Simulation summary

Task: estimate the DFT (LDA) result for Sn3Si6C in Imm2.
Answer: density of electronic states g(E) within roughly 0.2 eV on either side of the Fermi level 0.129 states/eV per atom

Q: What does DFT (LDA) give for ilmenite-type ZnSnO3 in R-3?
A: The computed band gap is 1.57 eV.
Experimentally, it has an optical gap of 3.7 eV (at an unstated temperature, by optical absorption).

Q: What does GW (G0W0 from r2SCAN) give for rhombohedral KGeH3 (potassium germyl) in R3m, No. 160?
A: The computed band gap is 3.31 eV.

Q: What does DFT (PBEsol) give for rhombohedral Hf2B in R-3m, No. 166?
A: The volume is 15.8 Å^3/atom.

Q: What does DFT (PBEsol) give for MgNb2B6 in P6/mmm?
A: The elastic stiffness constant C33 is 463.9 GPa, the elastic stiffness constant C44 is 234.4 GPa, the Poisson's ratio (Hill) is 0.144, the longitudinal wave speed cL in a polycrystal is 10.08 km s⁻¹, the speed of sound (shear waves, polycrystal) is 6.501 km s⁻¹ and the Debye temperature (elastic) is 1019 K.

Q: What does optB86b-vdW give for TlNO3 in R3m (remark: doubtful: it relaxed to a cell whose proportions differ from the given one's by over 8%)?
A: The volume is 16.1 Å^3/atom.
As measured, TlNO3 (Pnma) has a volume of 15.61 Å³/atom (300 K, diffraction).

Task: estimate the GW (G0W0 from PBEsol) result for α-bismuth oxide (+1.6% biaxial strain parallel to (001), zero out-of-plane strain).
Answer: computed band gap 3.12 eV
In the lab, unstrained Bi2O3 (P21/c) shows a band gap of 2.8 eV (approximate).

Q: What does hybrid DFT (HSE06) give for orthorhombic Ti2SSeTe2 in Imm2, No. 44?
A: The computed minimum direct energy gap is 0.469 eV.